Q: What does r2SCAN+rVV10 give for RbAsS₆ [Pc] (nonmagnetic calculation)?
A: The theoretical smallest direct gap is 2.48 eV.

Q: What does r2SCAN meta-GGA give for otavite (CdCO3) [R-3c]?
A: The theoretical smallest direct gap is 4.40 eV.

Q: What does HSE06 hybrid DFT give for DyICl₂ [C2/m] (remark: 4f levels left out)?
A: The theoretical smallest direct gap is 4.59 eV and the theoretical band gap with SOC is 4.20 eV.

Q: What does HSE06 hybrid DFT give for YbGeF₆ [R3̄]?
A: The theoretical smallest direct gap is 1.55 eV.

Task: estimate the HSE06 hybrid DFT result for TlAgMgCdSe₄ [P4̄2c].
Answer: theoretical smallest direct gap 0.84 eV and theoretical band gap with SOC 0.75 eV

Q: What does r2SCANh give for Li7BiS2 [C2/m]?
A: The theoretical smallest direct gap is 2.30 eV and the crystallographic density Dx is 3.14 g/cm³.

Q: What does HSE06 hybrid DFT give for NaPtAsSeS [P2₁]?
A: The theoretical smallest direct gap is 2.53 eV.

Task: estimate the r2SCAN+U+rVV10 result for gallium ferrite [R3̄].
Answer: theoretical smallest direct gap 2.46 eV
As measured, FeGaO3 (rhombohedral, R3c) has a band gap of 2.26 eV (film, nanostructure, UV-vis absorption).

Task: estimate the HSE06 hybrid DFT result for Sr11Si4O19 [I-4m2].
Answer: theoretical smallest direct gap 3.77 eV

Q: What does HSE06 hybrid DFT give for Ca2Al2O5 [Ima2]?
A: The theoretical smallest direct gap is 5.30 eV.

Task: estimate the HSE06 hybrid DFT result for Tb₃AsSe₃ [Pm3̄m] (remark: 4f levels left out).
Answer: theoretical smallest direct gap 0.67 eV and theoretical band gap with SOC 0.61 eV

Q: What does HSE06 hybrid DFT give for Ca₂MgHg₃O₆ [P6₃/mcm]?
A: The theoretical smallest direct gap is 3.77 eV.

Q: What does r2SCANh give for K2Li3MnO4 [I41/acd]?
A: The theoretical smallest direct gap is 2.63 eV, the crystallographic density Dx is 2.72 g/cm³ and the decomposition energy ΔEd (compound minus competing phases) is 21 meV atom⁻¹.

Q: What does HSE06 hybrid DFT give for magnesium selenide [Cmcm]?
A: The theoretical smallest direct gap is 2.66 eV.
Experiment gives MgSe (zinc blende, F-43m) a band gap of 4.05 eV (300 K).

Task: estimate the HSE06 hybrid DFT result for chalcopyrite cadmium silicon arsenide [I4̄2d].
Answer: theoretical smallest direct gap 1.51 eV and theoretical band gap with SOC 1.47 eV
In experiments on CdSiAs2 (I-42d), the band gap is 1.55 eV (chalcopyrite, at Γ) and the band gap is 1.6 eV (chalcopyrite, 298 K).

Q: What does HSE06 hybrid DFT give for TiSn₂O₄ [P4₂/mbc]?
A: The theoretical smallest direct gap is 1.97 eV.
In experiments on it, the optical gap is 1.5 eV (roughly, the onset of the photovoltage, at an unstated temperature, by surface photovoltage spectroscopy, on a powder).

Task: estimate the HSE06 hybrid DFT result for beta-osmium tetraphosphide [P1̄].
Answer: theoretical smallest direct gap 2.22 eV
When OsP4 (P-1) is measured, the band gap is 0.6 eV (h, triclinic, powder, 450 to 500 K, thermal gap, twice the resistivity activation energy, resistivity vs temperature).

Task: estimate the HSE06 hybrid DFT result for Ca2MgTeO6 [P-1].
Answer: theoretical smallest direct gap 5.21 eV, crystallographic density Dx 4.19 g/cm³ and decomposition energy ΔEd (compound minus competing phases) 48 meV atom⁻¹

Q: What does HSE06 hybrid DFT give for LiInF₄ [Pbcn]?
A: The theoretical smallest direct gap is 6.63 eV.

Q: What does HSE06 hybrid DFT give for PbBi₂S₄ [P6̄]?
A: The theoretical smallest direct gap is 1.76 eV.

Task: estimate the HSE06 hybrid DFT result for Cu4TiS4 [I-42m].
Answer: theoretical smallest direct gap 2.79 eV, crystallographic density Dx 4.48 g/cm³ and decomposition energy ΔEd (compound minus competing phases) -63 meV atom⁻¹

Task: estimate the HSE06 hybrid DFT result for SrLa₂Sc₂Al₂SiO₁₂ [I4₁/acd].
Answer: theoretical smallest direct gap 5.38 eV, theoretical band gap with SOC 5.36 eV, crystallographic density Dx 4.77 g/cm³ and decomposition energy ΔEd (compound minus competing phases) 24 meV atom⁻¹

Q: What does HSE06+D3 give for Na₂CdSiSe₄ [I4̄]?
A: The theoretical smallest direct gap is 3.12 eV, the theoretical band gap with SOC is 3.07 eV, the crystallographic density Dx is 4.04 g/cm³ and the decomposition energy ΔEd (compound minus competing phases) is 36 meV atom⁻¹.

Q: What does HSE06 hybrid DFT give for ZnBe2O3 [Fdd2]?
A: The theoretical smallest direct gap is 5.61 eV, the crystallographic density Dx is 4.40 g/cm³ and the decomposition energy ΔEd (compound minus competing phases) is 88 meV atom⁻¹.